First-principles data

Task: estimate the HSE06 result for a (110) film of Hf4C3N (about 11 Å thick ({100} on the underlying cubic axes), with Ge for the outermost C).
Answer: electronic DOS in a window of about ±0.2 eV centered on the Fermi energy 0.234 states/eV per atom

Q: What does r²SCAN+D3(BJ) give for Cl substituting for F in SrCuF4 [I4/mcm] (1 in 16)?
A: The ΔE_sub is 2.27 eV.

Task: estimate the HSE06 result for an yttrium dopant on a barium site in Ba4Ca5 [I4/mmm, tetragonal] (1/12 substitution).
Answer: ΔE_sub 0.80 eV

Q: What does PBEsol give for MnCo2Ni2Pt3 [Cm]?
A: The formation energy from the elements is -0.10 eV/atom.

Q: What does r2SCAN give for CaMg3Zn8 [Cm, monoclinic]?
A: The lattice parameter a is 9.052 angstrom, the length of lattice vector b is 5.226 angstrom and the unit-cell parameter c is 9.117 angstrom.

Q: What does WC give for an iodine dopant on a selenium site (next to 1 Cd, 2 Pb and 3 Sn) in PbCdSn2Se4 [P2/m, monoclinic] (1/16 substitution)?
A: The computed ε(lowest unoccupied) − ε(highest occupied) is 0.000 eV.

Task: estimate the TASK result for a tellurium dopant on a selenium site in cinnabar-type HgSe (1/12 substitution).
Answer: computed widest DOS gap near the Fermi level EF 1.558 eV and computed ε(lowest unoccupied) − ε(highest occupied) 1.558 eV
In experiments on undoped HgSe (F-43m), the band gap is 0.0 eV (zero-gap material).

Q: What does SevenNet-0 (machine-learned potential) give for the (11-20) facet of TiNb2N3 [P-6m2, hexagonal] (5.8 Å thick layer)?
A: The surface energy σ is 2.24 J m⁻².

Task: estimate the TM result for a neutral vacancy on the gold sublattice in Ba5RhAu2 [Pbam, orthorhombic] (supercell size: 32 atoms, reference: pure elements) (remark: doubtful: it includes the strain energy of another functional's geometry).
Answer: E_f 1.17 eV

Q: What does r2SCAN give for Cr12Sn3Si [Fm-3, cubic]?
A: The ρ is 8.085 g cm⁻³, the lattice parameter a is 9.391 angstrom, the average nearest-neighbor distance around Si (CN = 12) is 2.513 angstrom and the average nearest-neighbor distance around Sn (CN = 12) is 2.664 angstrom.

Task: estimate the PBEsol result for the (110) facet of NbPdSi [Pnma, orthorhombic] (4.9 Å thick layer).
Answer: E_vac − EF 4.59 eV

Task: estimate the BEEF-vdW result for the (10-10) surface of BaTiBi3 [P63/mmc] (13.0 Å film).
Answer: electronic DOS in a window of about ±0.2 eV centered on the Fermi energy 0.625 states/eV per atom

Task: estimate the PET-OMAD-S (machine-learned potential) result for the (010) facet of Mg2Cd3STe4 [Cm, monoclinic] (6.7 Å thick layer).
Answer: surface energy σ 0.33 J m⁻²

Task: estimate the PBEsol result for In substituting for Zn in SrPtZn [P-6m2] (1 in 8).
Answer: electronic DOS in a window of about ±0.4 eV centered on the Fermi energy 0.421 states/eV per atom

Q: What does r²SCAN+D3(BJ) give for TiMoReS6 [Cm, monoclinic]?
A: The average layer-to-layer distance is 6.048 angstrom.

Task: estimate the r2SCAN result for VMo2O8 [P-3m1, trigonal].
Answer: electronic DOS in a window of about ±0.4 eV centered on the Fermi energy 0.210 states/eV per atom, degree of spin polarisation around EF 99.34 % and maximum atom-resolved spin moment 0.906 μB

Task: estimate the rev-vdW-DF2 result for Sr2PdAg [Fm-3m].
Answer: computed bandgap 0.00 eV

Q: What does HSE06 give for the (110) facet of Ga2PSb [I-42d, tetragonal] (4.1 Å thick layer)?
A: The E_vac − E_CBM is 3.51 eV.

Q: What does PET-MAD-S 1.6 (machine-learned potential) give for TaNbMoP3 [Amm2, orthorhombic]?
A: The formation energy from the elements is -0.92 eV/atom.

Task: estimate the PBEsol result for the (11-20) facet of YZrB4 [P6/mmm, hexagonal] (4.8 Å thick layer).
Answer: E_vac − EF 3.66 eV

Task: estimate the HSE06 result for Pb4SnS5 [C2/m].
Answer: computed widest DOS gap near the Fermi level EF 0.502 eV and computed ε(lowest unoccupied) − ε(highest occupied) 0.502 eV
As measured, Pb0.8Sn0.2S (alloy, Pnma) has a band gap of 1.22 eV (295 K, diffuse reflectance).

Task: estimate the PBEsol result for Au7Cd2Ga2 [C2/m, monoclinic].
Answer: atomic volume 18.2 A^3/atom

Q: What does LDA give for CoAl3 [P42/mnm, tetragonal]?
A: The electronic DOS in a window of about ±0.4 eV centered on the Fermi energy is 0.312 states/eV per atom.

Task: estimate the GAM result for the (010) surface of RbCl2F [Cm] (6.9 Å film).
Answer: E_vac − E_CBM 3.44 eV